Simulation summary

According to GGA-PBEsol, Li2PdGa (F-43m) has a cell volume per atom of 14 Å³ per atom.
Measurements on GaN (P63mc) find a volume of 11.52 Å³/atom (diffraction). At the GGA-PBE level, zinc-blende gallium(III) nitride shows a cell volume per atom of 12 Å³ per atom.
At the GGA-PBEsol level, Ti3HfCN3 (P4mm) shows a cell volume per atom of 10 Å³ per atom.
When unstrained LaSb (Fm-3m) is measured, the volume is 34.17 Å³/atom (diffraction). At the PET-OMat-S (machine-learned potential) level, rock-salt lanthanum monoantimonide (-1% biaxial strain in the (001) plane) shows a cell volume per atom of 34 Å³ per atom.
In experiments on KNbO3 (P4mm), the volume is 12.98 Å³/atom (diffraction). According to PET-OMAD-S (machine-learned potential), rhombohedral potassium niobium oxide has a cell volume per atom of 13 Å³ per atom.
At the GGA-PBE level, Ru2IrNi (P3m1) shows a cell volume per atom of 13 Å³ per atom.
At the MS2 level, CdPbS2 (P-4m2) shows a cell volume per atom of 30 Å³ per atom.
Measurements on Li3As (P63/mmc) find a volume of 16.27 Å³/atom (diffraction). At the PET-OMAD-S (machine-learned potential) level, trilithium arsenide (Li3As) (P63/mmc) shows a cell volume per atom of 16 Å³ per atom.
In experiments on LaIr2Si2 (I4/mmm), the volume is 17.18 Å³/atom (diffraction). According to r²SCAN, low-temperature LaIr2Si2 has a cell volume per atom of 18 Å³ per atom.
At the GGA-PBEsol level, Cd3ZnS4 (P-4m2) shows a cell volume per atom of 23 Å³ per atom.
In experiments on unstrained GaP (F-43m), the volume is 20.24 Å³/atom (diffraction). At the SCAN level, zinc-blende GaP (F-43m) (+2.4% biaxial strain in the (001) plane) shows a cell volume per atom of 21 Å³ per atom.
According to PBEsol+D3, GaBP2 (P3m1) (+1% biaxial strain in the (0001) plane) has a cell volume per atom of 16 Å³ per atom.
Measurements on BAs (F-43m) find a volume of 13.63 Å³/atom (diffraction). At the GFN1-xTB (tight binding) level, c-boron monoarsenide shows a cell volume per atom of 13 Å³ per atom.
In experiments on MgO (Fm-3m), the volume is 9.35 Å³/atom (300 K, diffraction). At the revPBE level, rock-salt magnesia shows a cell volume per atom of 10 Å³ per atom.
Experimentally, unstrained ScRu (Pm-3m) has a volume of 16.43 Å³/atom (diffraction). According to GGA-PBEsol, B2 ScRu (Pm-3m) (+1% biaxial strain in the (001) plane) has a cell volume per atom of 16 Å³ per atom.
In experiments on VNi3 (I4/mmm), the volume is 11.31 Å³/atom (diffraction). At the LDA level, D022 VNi3 shows a cell volume per atom of 10 Å³ per atom.
Experimentally, NaInSe2 (R-3m) has a volume of 23.79 Å³/atom (diffraction). At the GGA-PBE level, NaInSe2 (R-3m) shows a cell volume per atom of 25 Å³ per atom.
In the lab, C (Fd-3m) at ambient pressure shows a volume of 5.67 Å³/atom (303 K, diffraction). According to GFN1-xTB (tight binding), carbon (C) (R-3m) (at 4 GPa) has a cell volume per atom of 8 Å³ per atom.
According to GGA-PBEsol, Mo2IrCu (P4mm) has a cell volume per atom of 14 Å³ per atom.
Experiment gives unstrained Nb (Im-3m) a volume of 18.07 Å³/atom (diffraction). At the LDA level, bcc niobium metal (+0.75% biaxial strain in the (001) plane) shows a cell volume per atom of 17 Å³ per atom.
Experiment gives NiTe (P63/mmc) a volume of 18.15 Å³/atom (diffraction). According to RPBE, NiAs-type NiTe (P63/mmc) has a cell volume per atom of 19 Å³ per atom.
Experiment gives ZnTe (F-43m) at ambient pressure a volume of 28.22 Å³/atom (diffraction). According to GGA-PBEsol, ZnTe (F-43m) (at 3 GPa) has a cell volume per atom of 27 Å³ per atom.
Experiment gives TaC (Fm-3m) a volume of 11.04 Å³/atom (diffraction). At the revTPSS level, rock-salt tantalum monocarbide shows a cell volume per atom of 11 Å³ per atom.
In the lab, Sc (P63/mmc) at ambient pressure shows a volume of 24.97 Å³/atom (diffraction). According to SevenNet-0 (machine-learned potential), α-scandium (at 3 GPa) has a cell volume per atom of 23 Å³ per atom.
At the GGA-PBE level, Cu3Pt (Fm-3m) shows a cell volume per atom of 13 Å³ per atom.
At the MS2 level, TlMgBi (P4/nmm) shows a cell volume per atom of 29 Å³ per atom.
When SnCu (P63/mmc) is measured, the volume is 19.33 Å³/atom (diffraction). According to r²SCAN, NiAs-type SnCu has a cell volume per atom of 19 Å³ per atom.
In experiments on unstrained InN (P63mc), the volume is 15.39 Å³/atom (diffraction). At the GFN1-xTB (tight binding) level, wurtzite indium(III) nitride (P63mc) (-1.5% biaxial strain in the (0001) plane) shows a cell volume per atom of 17 Å³ per atom.
According to PET-OMAD-S (machine-learned potential), Y4BiAs3 (Pm-3m) has a cell volume per atom of 26 Å³ per atom.
Experiment gives CaB6 (Pm-3m) a volume of 10.17 Å³/atom (diffraction). According to GGA-PBEsol, calcium boride (CaB6) (Pm-3m) has a cell volume per atom of 10 Å³ per atom.
According to r²SCAN, TiRuAl2 (F-43m) has a cell volume per atom of 14 Å³ per atom.
Measurements on PdCu3 (Pm-3m) find a volume of 12.56 Å³/atom (diffraction). At the optB86b-vdW level, L12 PdCu3 (Pm-3m) shows a cell volume per atom of 13 Å³ per atom.